GaNbO4 (gallium niobate) [I-4], +2% uniaxial deformation along [110] / evGW0@PBEsol / calculated band gap 7.32 eV
K2FeGeTe4 [I-42m], +1% uniaxial deformation along [001] / HSE06 / calculated band gap 1.03 eV
WNb2C2Si [P6_3/mmc] / HSE06 / calculated band gap 0.00 eV
rutile germania [P4_2/mnm], uniaxially strained by +2% along [001], zero transverse strain / PBEsol / calculated band gap 1.22 eV [measured: unstrained GeO2 (rutile, P42/mnm): band gap = 4.68 eV (10 K, optical absorption)]
Ni2PtAg3Bi6 [R-3] / HSE06 / calculated band gap 0.00 eV
Sr2CdAsSb [Cmc2_1], +1% isotropic strain within the (010) plane / HSE06 / calculated band gap 0.94 eV
ReRh2 [Immm] / HSE06 / calculated band gap 0.00 eV
TiSnS4 [P-3m1] / rev-vdW-DF2 / calculated band gap 0.34 eV
Pb4SSe2Te [R3m], +3% biaxial strain in the (11-20) plane / r²SCANh / calculated band gap 1.15 eV
PtNiCuRu [Pmmm] / r2SCAN / calculated band gap 0.00 eV
Mg2ZrN2 [P-3m1] / HSE06 / calculated band gap 0.00 eV
SrMn2Sb2 [P-3m1], biaxially strained by +2% in the (0001) plane, cell otherwise fixed / HISS (remark: not the ground state; doubtful: it relaxed to a cell whose proportions differ from the given one's by over 8%) / calculated band gap 0.54 eV
Ag2TeI6 [R-3] / HSE12 / calculated band gap 2.39 eV
PtAlF6 [C2/m], fixed PtInF6 cell / r2SCAN / calculated band gap 0.00 eV
Rb4CdP2 [R-3m] / HSEsol / calculated band gap 1.25 eV
YOF [P4/nmm] / r2SCAN / calculated band gap 3.26 eV [measured: YOF (R-3m): band gap = 7.2 eV (powder)]
CdRh2Sn [Fm-3m] / PBEsol / calculated band gap 0.00 eV
Cs2Na2Mg4As3P [I4mm], P = 2 GPa / HSE06 / calculated band gap 1.60 eV
Nb2Ni3RhAl6 [I4mm], at 5 GPa / r2SCAN / calculated band gap 0.00 eV
HfIr3 [Pm-3m] / mBEEF / calculated band gap 0.00 eV
Li2BaSiS4 [I-42m] / WC / calculated band gap 2.58 eV
Sc3In2Al2N7 [R-3m], biaxially strained by +2% in the (0001) plane, cell otherwise fixed / PBE0 / calculated band gap 2.49 eV
MgVO3 [Cmcm], +0.8% isotropic strain within the (100) plane / HSE06 / calculated band gap 4.02 eV
LiScAuAl [F-43m], fixed LiScAuGa cell / r²SCANh / calculated band gap 0.89 eV
polar orthorhombic hafnia [Pca2_1] / TASK / calculated band gap 5.78 eV [measured: HfO2 (phase not stated): band gap = 5.5 eV (approximate)]
Zr3S4Te2 [P3m1], -1% isotropic strain within the (0001) plane / rVV10 / calculated band gap 0.00 eV
MgNb2O6 (magnesium niobate) [P2_1/c] / HSE06 / calculated band gap 4.49 eV [measured: MgNb2O6 (Pbcn): optical gap = 4.2 eV (single crystal, 15 K, optical absorption edge)]
SrLaGa4 [I-4m2] / HISS / calculated band gap 0.00 eV
CaCu2P2 [P-3m1] / HSE06 / calculated band gap 0.00 eV
KGaPH [P3m1] / PBEsol / calculated band gap 1.85 eV
gamma-gallium(II) selenide [R3m] / LDA (VWN) / calculated band gap 0.78 eV [measured: band gap = 2.0 eV]
Zr2CuZn [P4/mmm], fixed Zr2AuZn cell / HSE06 / calculated band gap 0.00 eV